First-principles data

CuInCr4S8 [F-43m] by r2SCAN meta-GGA (remark: without LO-TO splitting) -> highest-frequency Γ mode without LO–TO splitting 402 cm-1
NaScS2 [No. 166] by r2SCAN meta-GGA (remark: without LO-TO splitting) -> highest-frequency Γ mode without LO–TO splitting 345 cm-1
CsNO2 [P3121] by r2SCAN meta-GGA (remark: without LO-TO splitting) -> highest-frequency Γ mode without LO–TO splitting 1351 cm-1
Mn2ZrS4 [No. 91] by r2SCAN meta-GGA (remark: without LO-TO splitting) -> highest-frequency Γ mode without LO–TO splitting 367 cm-1
CaSn(PO4)2 [C2/m] by r2SCAN meta-GGA (remark: without LO-TO splitting) -> highest-frequency Γ mode without LO–TO splitting 1219 cm-1
CaAu2Ge2 [No. 139] by r2SCAN meta-GGA (remark: without LO-TO splitting) -> highest-frequency Γ mode without LO–TO splitting 251 cm-1
Ba2PdCrO6 [No. 164] by r2SCAN+U (remark: has imaginary modes; without LO-TO splitting) -> highest-frequency Γ mode without LO–TO splitting 634 cm-1
GaPSe3S [P1] by r2SCAN+rVV10 (remark: without LO-TO splitting) -> highest-frequency Γ mode without LO–TO splitting 509 cm-1
layered Cs3Sb2I9 by r2SCAN+rVV10 (remark: has imaginary modes; without LO-TO splitting) -> highest-frequency Γ mode without LO–TO splitting 168 cm-1 [experiment: highest zone-centre phonon 166.3 cm⁻¹ (layered polymorph, powder, 300 K, Raman spectroscopy)]
ZnV3O8 [No. 8] by r2SCAN+U (remark: has imaginary modes; without LO-TO splitting) -> highest-frequency Γ mode without LO–TO splitting 1000 cm-1
SrHfGe2O7 [No. 5] by r2SCAN meta-GGA (remark: without LO-TO splitting) -> highest-frequency Γ mode without LO–TO splitting 878 cm-1
Ga2GeO5 [No. 58] by r2SCAN meta-GGA (remark: without LO-TO splitting) -> highest-frequency Γ mode without LO–TO splitting 947 cm-1
stannite Cu2ZnGeTe4 by r2SCAN+rVV10 (remark: without LO-TO splitting) -> highest-frequency Γ mode without LO–TO splitting 227 cm-1
Lu2GeO5 [No. 14] by r2SCAN meta-GGA (remark: without LO-TO splitting) -> highest-frequency Γ mode without LO–TO splitting 850 cm-1
Mg4B6O12Se [No. 217] by r2SCAN meta-GGA (remark: without LO-TO splitting) -> highest-frequency Γ mode without LO–TO splitting 1100 cm-1
SrSiTeO6 [P312] by r2SCAN meta-GGA (remark: without LO-TO splitting) -> highest-frequency Γ mode without LO–TO splitting 754 cm-1